First-principles data

Within DFT (r2SCAN), YNiPtSi₂ (space group #129) is found to have a volume of 16.1 Å3/atom.
Within DFT-PBE, HoWB₄ (space group #65) is found to have a volume of 10.6 Å3/atom.
Within DFT-PBE, Mg₂Au₃Ga (space group #164) is found to have a volume of 17.8 Å3/atom.
Within DFT (r2SCAN), K₂EuSnI₆ (space group #5) is found to have a volume of 47.6 Å3/atom.
Within DFT (r2SCAN), Cr₃MoSe₆ (space group #148) is found to have a volume of 20.4 Å3/atom.
Mn₃Ta₆O₁₁ (space group #164) was studied in r²SCAN+U, where its volume equals 12.2 Å3/atom.
Within DFT (r2SCAN), NaFe(SeO₄)₂ (space group #12) is found to have a volume of 13.3 Å3/atom. Experiment gives NaFe(SeO4)2 (C2/m) a volume of 13.34 Å³/atom (diffraction).
Within DFT-PBE, CsHg2Br5 (space group P21/m) is found to have a volume of 40.3 Å3/atom. Experimentally, it has a volume of 35.19 Å³/atom (diffraction).
Pd₃Au₄Sn (space group #99) was studied in DFT (r2SCAN), where its volume equals 16.9 Å3/atom.
LaInSe₂ (space group #225) was studied in HSEsol, where its volume equals 25.1 Å3/atom.
CuFeOF3 (space group C2) was studied in r²SCAN+U, where its volume equals 11.2 Å3/atom.
Hf₂Ir₂Sn (space group #156) was studied in DFT-PBE, where its volume equals 20.0 Å3/atom.